crystal; symmetry; system; functional; remark; theoretical energy band gap [eV]; observed
HfAlS; P4/nmm, no. 129; lattice fixed to that of HfGaS; HSE06; -; 0.00; -
Ta4Ti2C3; P31m, no. 157; -; HSE06; -; 0.00; -
TaNbNi4Al6; I4/mmm, no. 139; -; HSE06; -; 0.00; -
ordered ZrBr2.5Cl0.5; Amm2, no. 38; -; HSE06+D3(BJ); -; 0.95; -
CuAl3; C2/c, no. 15; -; HSE06; -; 0.00; -
AuAlS2; C2, no. 5; -; HSE06; -; 2.22; -
palmierite-type Ba3Nb2O8; -; -2% (10-10) biaxial strain; HSE06; -; 6.17; -
Ba2SrAs2O8; R-3m, no. 166; -; HSE06; -; 6.26; -
sulphuryl chloride; Fdd2, no. 43; under 4 GPa; optB88-vdW; -; 3.55; -
TiPdP; P-62m, no. 189; lattice fixed to that of ScPdP; vdW-DF2; -; 0.00; -
2H-tungsten diselenide; P63/mmc, no. 194; sheared by +6.75% between the [1-100] and [11-20] axes; HSE06+D3; -; 1.52; unstrained WSe2 (P63/mmc): band gap = 1.22 eV (indirect)
NaSrSb; F-43m, no. 216; -; DD-PBE0; -; 2.25; -
Nb6VAl; Cmmm; -; TM; -; 0.00; -
TaPtCoAl; P4mm, no. 99; -; HSE06; -; 0.00; -
PbCdTe2; Pmc21; -; B3LYP; -; 1.78; -
AgBi3S6; P-1; -0.8% uniaxial strain along [010]; HSE06; -; 0.00; -
CoCu8; I4/mmm, no. 139; -; LDA; -; 0.00; -
Al2B3N5; R3m, no. 160; under 5 GPa; GW (G0W0@PBEsol); -; 3.96; -
Ca3Al2Te6; R3, no. 146; -3% (0001) biaxial strain; PBEsol+D3; -; 1.34; -
HfAu2Cu; P4/mmm, no. 123; lattice fixed to that of TaAu2Cu; PBEsol; -; 0.00; -
ordered In0.25Al0.75P; Amm2, no. 38; -; LDA; -; 1.25; -
CaCu2SiSe4; I-42m, no. 121; lattice fixed to that of CaCu2SiS4; GW (G0W0@HSE06); doubtful: the k-mesh, or the interpolation on it, may be too coarse; 2.18; -
K4SiGeAs4; I222, no. 23; -; PBEsol+D3(BJ); -; 0.77; -
LaScRhSi2; I-4m2, no. 119; -; HSE12s+SOC; -; 0.00; -
Ti2PtN; R-3m, no. 166; lattice fixed to that of Ti2RhN; HISS; -; 0.00; -
Zn6S2Te3Se; P1; -; evGW0@r2SCAN; -; 2.59; -
GaAl5As6; P-4m2; -; PBEsol; -; 1.32; -
argutite (germania); -; sheared by +4.5% between the [001] and [110] axes; MS1; -; 2.17; unstrained GeO2 (rutile, P42/mnm): band gap = 4.68 eV (10 K, optical absorption)
InAlN2; P3m1; -; HSE06; -; 2.10; Al0.5In0.5N (alloy, wurtzite, P63mc): optical gap = 2.56 eV (film, sputtered on sapphire, degenerate n-type 10^20-10^21 cm-3, Burstein-Moss shifted)
Al4TeSe3At4; P1; -; HISS; -; 2.28; -
Nb2RuNi; P4/mmm; on the lattice of W2RuNi; PBEsol; -; 0.00; -
In2Ga2AsSb3; Pmm2, no. 25; -1% (100) biaxial strain; HSE06; -; 0.35; -